AlGaPd2Cd4 (P-6m2), ε_biax = +2.4% in the (0001) plane by r2SCAN-L -> volume 19.4 Å³ per atom
CoSr2Ge (R3m), -2% uniaxial strain parallel to [0001] by PBEsol -> volume 29.5 Å³ per atom
SnY3Mg2 (P-3m1) by SevenNet-l3i5 (machine-learned potential) -> volume 26.8 Å³ per atom
rosiaite (PbSb2O6) by MACE-MPA-0 (machine-learned potential) -> volume 15.3 Å³ per atom [lab value: volume 14.49 Å³/atom (diffraction)]
Nb4B2TiSe (P-6m2) by r2SCAN -> volume 15.3 Å³ per atom
AgCO3 (R-3c) by r2SCAN -> volume 11.4 Å³ per atom
NbS (P-6m2), +1% biaxial strain in the (10-10) plane by PBEsol -> volume 15.3 Å³ per atom [lab value: unstrained NbS (P-6m2): volume 15.55 Å³/atom (diffraction)]
MgFe3O4 (Pm-3m), spins parallel by SCAN+rVV10 -> volume 9.5 Å³ per atom
antiperovskite InTi3N, ε_biax = +1.2% in the (111) plane by mBEEF -> volume 14.6 Å³ per atom
bcc Fe (Im-3m), -0.8% uniaxial strain parallel to [111] by LDA -> volume 10.4 Å³ per atom [lab value: unstrained Fe (Im-3m): volume 11.73 Å³/atom (diffraction)]
Ga8TeSe4S3 (P3m1) by PET-OMAD-S+D3(BJ) (machine-learned potential) -> volume 22.4 Å³ per atom
MnPtCu2 (P4/mmm), at 10 GPa by LDA -> volume 11.9 Å³ per atom